In3GaTe2Se2 in P3m1, +1% uniaxial strain along [1-100] | PBE+D3(BJ) | theoretical direct band gap 0.173 eV
ZrHf₂O₆ in #21 | PBE | electron effective mass m* 0.63 m₀
In₄Se₃ in #58, +3.6% biaxial strain in (001), no Poisson relaxation | HSE03 | theoretical direct band gap 0.404 eV [lab value: unstrained In4Se3 (Pnnm): band gap 0.65 eV (approximate)]
Si5C3Ge2 in I-4m2, at 1.5 GPa | PBE | lattice constant a 3.357 angstrom | c lattice constant 24.82 angstrom | density ρ 3.819 g cm⁻³ | avg. NN distance r_NN 2.056 angstrom | shortest C–neighbor distance in the first coordination shell 1.953 angstrom | maximum first-shell bond length around carbon 1.965 angstrom
Pt₃NiAl₄ in #146, uniaxially strained by -1% along [1-100] | PBEsol | avg. transverse strain ε_T 0.331 %
PbCaTi2O6 in P4/mmm | PBEsol | ΔE_f -2.80 eV per atom
Sn₃GeSi₆ in #160 | GFN1-xTB (tight binding) | bulk modulus B_0 69 GPa
TaNbP₂ in #156 | LDA | average v_F 2.267 10⁵ m/s
SnPtSe₄, 2D sheet | r2SCAN | theoretical band-gap energy 1.08 eV
CdS in #186 | PET-OMat-S+D3(BJ) (machine-learned potential) | V/N 25.2 Å³/atom [lab value: CdS (F-43m): volume 24.81 Å³/atom (diffraction)]
Cu₂AlGaO₄ in #164, -1% isotropic strain within the (0001) plane | PBE | E_strained − E_unstrained 2.607 meV atom⁻¹
RbTe₂Se₆ in #166, at 1 GPa | PBEsol | V/N 32.6 Å³/atom
Al₂AsSb in #160 | PBE (remark: without LO-TO splitting) | highest phonon wavenumber at q = 0 (without LO–TO splitting) 346 cm⁻¹
Al₄ZrC₄ in #164 | optB88-vdW (remark: doubtful: it includes the strain energy of another functional's geometry) | ΔE_f -0.47 eV per atom
ZrPt₂NiGe₄ in #6, uniaxially strained by -2% along [010] | PBEsol | maximum first-shell bond length around platinum 3.091 angstrom | avg. transverse strain ε_T 0.734 %
AgPb4Se4S4 in R3m | r2SCAN (remark: doubtful: it includes the strain energy of another functional's geometry) | ΔE_f -0.16 eV per atom
Ge₄Se₃Te in #6, -2.4% isotropic strain within the (001) plane | LDA (remark: doubtful: it relaxed to a cell whose proportions differ from the given one's by over 8%) | V/N 21.8 Å³/atom
Pb₃STe₂ in #139 | r2SCAN | orientationally averaged effective hole mass (harmonic average) 0.127 m₀
Si₂AsP, 2D sheet, strained +4% along both in-plane axes | PET-OMAD-S (machine-learned potential) | E_strained − E_unstrained 27.53 meV atom⁻¹ | avg. in-plane σ_2D (tension > 0) 3.313 N/m
GaAl2BN4 in Pm | SevenNet-0 (machine-learned potential) | V/N 9.6 Å³/atom
CuZn₂AlSe₄ in #121 | LDA | V/N 21.3 Å³/atom
ZrO₂ in #29, at 7.5 GPa | PBEsol | frequency of the lowest Γ-point optical mode (negative values denote imaginary frequencies) 132.7 cm⁻¹ | direction-averaged optical dielectric constant 5.535 | polarization-averaged long-wavelength refractive index 2.353 [lab value: ZrO2 (phase not stated) at ambient pressure: electronic permittivity 4.8 (refractive index squared), refractive index 2.14 (at 760 nm)]
double perovskite Sr₂CuTeO₆ | PBE | theoretical band-gap energy 0.44 eV
calcite-type GaBO₃ | PBEsol (remark: without LO-TO splitting) | highest phonon wavenumber at q = 0 (without LO–TO splitting) 1232 cm⁻¹